DFT results

DFT-r2SCAN run on TlGe2PTe4 [R3m] finished: cell volume per atom = 29 Å^3/atom
DFT-r2SCAN run on orthorhombic KVWO6 [P2_12_12_1] finished: cell volume per atom = 15 Å^3/atom
DFT-r2SCAN run on orthorhombic Sr2PdTiO5 [Cmcm] finished: cell volume per atom = 13 Å^3/atom
r²SCAN+U run on monoclinic BeV2O4 [P2_1/c] finished: cell volume per atom = 9 Å^3/atom
DFT-r2SCAN run on hexagonal Tc3N [P-6m2] finished: cell volume per atom = 12 Å^3/atom
r²SCAN+rVV10 run on trigonal Mn6Sb2S9 [P-31m] finished: cell volume per atom = 19 Å^3/atom
r²SCAN+U run on cubic Cs2Ni2W3O12 [P2_13] finished: cell volume per atom = 17 Å^3/atom
rev-vdW-DF2 run on orthorhombic Sr2Te5F2 [Cmcm] finished: cell volume per atom = 29 Å^3/atom
r²SCAN+rVV10 run on Nd14Bi6O15 [Amm2] finished: cell volume per atom = 22 Å^3/atom
r²SCAN+rVV10 run on cubic LiGe3Te4 [Pm-3m] finished: cell volume per atom = 25 Å^3/atom
r²SCAN+rVV10 run on cubic CaYbSi [F-43m] finished: cell volume per atom = 29 Å^3/atom
DFT-r2SCAN run on K5AlO4 [P21/c] finished: cell volume per atom = 19 Å^3/atom
DFT-r2SCAN run on orthorhombic Be8GeSi2As2Se7 [Pmn2_1] finished: cell volume per atom = 18 Å^3/atom
DFT-r2SCAN run on orthorhombic ZnIn2SnN4 [Cmc2_1] finished: cell volume per atom = 14 Å^3/atom
r²SCAN+rVV10 run on rhombohedral TlBiPo2 [R-3m] finished: cell volume per atom = 37 Å^3/atom
DFT-PBEsol run on tetragonal TiPt6Sn [P4/mmm] finished: cell volume per atom = 15 Å^3/atom
DFT-r2SCAN run on monoclinic La2Ni2I [C2] finished: cell volume per atom = 26 Å^3/atom
r²SCAN+rVV10 run on PbSnPoTe [R3m] finished: cell volume per atom = 34 Å^3/atom
DFT-PBEsol run on hexagonal LiWN2 [P6_3/mmc] finished: cell volume per atom = 9 Å^3/atom
DFT-r2SCAN run on cubic KOsO3 finished: cell volume per atom = 12 Å^3/atom
DFT-r2SCAN run on tetragonal Na2PdH4 [I4/mmm] finished: cell volume per atom = 13 Å^3/atom
r²SCAN+rVV10 run on TlIn3P4 [P-43m] finished: cell volume per atom = 26 Å^3/atom
HSEsol run on tetragonal AgGa2AsS2 [P-4m2] finished: cell volume per atom = 21 Å^3/atom
DFT-r2SCAN run on Zr2Nb6MoPb [P4/mmm] finished: cell volume per atom = 20 Å^3/atom
r²SCAN+rVV10 run on tetragonal SrThAsP [I4_1md] finished: cell volume per atom = 28 Å^3/atom
r²SCAN+rVV10 run on triclinic RuN3Cl2 [P-1] finished: cell volume per atom = 18 Å^3/atom
DFT-r2SCAN run on Ga8Ge2O15 [C2/m] finished: cell volume per atom = 11 Å^3/atom
DFT-r2SCAN run on tetragonal Lu3ZrHgTl3 [P4mm] finished: cell volume per atom = 24 Å^3/atom
r²SCAN+rVV10 run on tetragonal Cu3InS4 [I-42m] finished: cell volume per atom = 19 Å^3/atom
DFT-r2SCAN run on orthorhombic OsTe2 [Pnma] finished: cell volume per atom = 24 Å^3/atom; vs experiment: OsTe2 (Pa-3): volume 21.81 Å³/atom (diffraction)
r²SCAN+rVV10 run on Nd3Th [R-3m] finished: cell volume per atom = 34 Å^3/atom
DFT-r2SCAN run on trigonal ordered Ba0.5Sr0.5Mg2N2 [P-3m1] finished: cell volume per atom = 15 Å^3/atom